Simulation summary

formula & space group & system & method & remark & result & experimental value \\
\hline
TaMn$_{2}$Ga & Fm$\bar{3}$m, no. 225 & point defect Ti$_{\mathrm{Ta}}$, 1/8 substitution & PBEsol+DMFT & - & largest persistent d-electron local moment in the paramagnet 1.515 Bohr magnetons; highest instantaneous on-site magnetic moment of the d electrons 2.451 Bohr magnetons & - \\
Ge$_{14}$Sb$_{2}$Se$_{19}$ & P1, no. 1 & closely spaced impurity pair & PET-OMat-S (machine-learned potential) & doubtful: it includes the strain energy of another functional's geometry & pair binding energy (negative = bound) -0.529 eV & - \\
TaCo$_{2}$Cu & P4/mmm, no. 123 & - & r²SCAN & - & a-axis length 3.797 Å; cell parameter along the c axis 3.342 Å & - \\
ordered In$_{0.75}$Al$_{0.25}$As$_{0.75}$Sb$_{0.25}$ & Pmm2, no. 25 & point defect P$_{\mathrm{Sb}}$, 1/4 substitution & HSE06 & - & substitutional energy -0.5 eV & - \\
orthorhombic EuCoO$_{3}$ & - & (001)-oriented surface, thickness t = 10.5 Å & PBEsol & - & total magnetic moment per atom 1.4 μB per atom & - \\
ordered SnS$_{0.2}$Se$_{0.8}$ & C2/m, no. 12 & (100)-oriented surface, thickness t = 12.1 Å & MS-PBEl & doubtful: it includes the strain energy of another functional's geometry & γ$_{surf}$ 0.1 J m⁻² & - \\
germanium selenide & R$\bar{3}$m, no. 166 & 2D sheet, 4 ML & WC & - & conduction band minimum below the vacuum level 4.2 eV & GeSe (Pnma): electron affinity 4.27 eV (ionisation energy less the band gap) \\
MoPd$_{12}$ & Im$\bar{3}$, no. 204 & (001)-oriented surface, thickness t = 11.0 Å & r²SCAN & - & mean nearest-neighbour distance 2.623 Å; geometric slab thickness excluding atomic radii 9.893 Å; shortest nearest-neighbor distance 2.551 Å & - \\
Ca$_{3}$MgAg$_{2}$ & P4/mmm, no. 123 & (110)-oriented surface, thickness t = 10.3 Å & r²SCAN & - & E$_{vac}$ − E$_{F}$ 2.8 eV & - \\
IrPTe & P21/c & (001) surface, 9.1 Å film & r²SCAN & - & ionization potential 4.7 eV & - \\
VPt$_{7}$ & I4/mmm, no. 139 & (100)-oriented surface, thickness t = 7.8 Å & HSE06 & doubtful: it includes the strain energy of another functional's geometry & γ$_{surf}$ 2.2 J m⁻² & - \\
MnZrS$_{3}$ & P2$_{1}$/m, no. 11 & (001)-oriented surface, thickness t = 14.4 Å & optB86b-vdW & - & total magnetic moment per atom 1.0 μB per atom & - \\